Calculated properties

* wurtzite CdSe (space group P63mc, no. 186), -2.4% uniaxial strain along [1-100]: HSE06 lattice constant a 4.282 Å, lattice constant c 7.124 Å, density 5.521 g/cm³, mean distance to the nearest neighbour 2.646 Å, shortest distance from Cd to its first shell of neighbours 2.646 Å, longest distance from Cd to its first shell of neighbours 2.662 Å [experiment: unstrained CdSe (P63mc): density = 5760 kg/m³, or 5.76 g/cm³; unstrained CdSe (wurtzite, P63mc): a = 4.298, c = 7.002 Å (298 K, X-ray diffraction)]
* orthorhombic perovskite CdTiO3 (space group Pnma, no. 62): LDA volume 11 Å³ per atom [experiment: CdTiO3 (Pna21): volume = 11.03 Å³/atom (diffraction)]
* tetragonal TiW (space group I41/amd, no. 141): LDA density of states within about 0.4 eV of the Fermi level 1.442 states/eV per atom
* RuAl2 (space group Fddd), +3.6% uniaxial strain along [010]: AM05 volume 14 Å³ per atom